When Mn₂KRb₃F₁₂ (space group No. 115) is calculated with r2SCAN meta-GGA, the magnetization M is 0.33 Bohr magnetons per atom. We ran r2SCAN+rVV10 on NiZn₂O₃ (space group No. 164) (-3% biaxial strain parallel to (0001)) and found that its magnetization M is 0.00 Bohr magnetons per atom. When KCrSe2 (space group R-3m) is calculated with DFT (PBE), the magnetization M is 0.75 Bohr magnetons per atom. Measurements on it find a saturation moment per atom of 0.6825 μB (in a saturating field, 2 K, vibrating-sample magnetometry). When Cu₅Ni₅La₂ (space group No. 47) is calculated with DFT (PBE), the magnetization M is 0.00 Bohr magnetons per atom. We ran DFT (PBEsol) on CdCrSTe (space group No. 156) (under uniaxial strain of -0.5% in the [11̄00] direction) and found that its magnetization M is 0.86 Bohr magnetons per atom. When CdCl2-type CoCl2 (space group R-3m) (-1.6% uniaxial strain along [11-20]) is calculated with rVV10, the magnetization M is 1.00 Bohr magnetons per atom. When CoIn₃Li₄O₈ (space group No. 12) is calculated with PBE+U, the magnetization M is 0.00 Bohr magnetons per atom. We ran WC on a sheet of FeBi2Se4 (+6% biaxial strain in its plane) and found that its magnetization M is 0.57 Bohr magnetons per atom.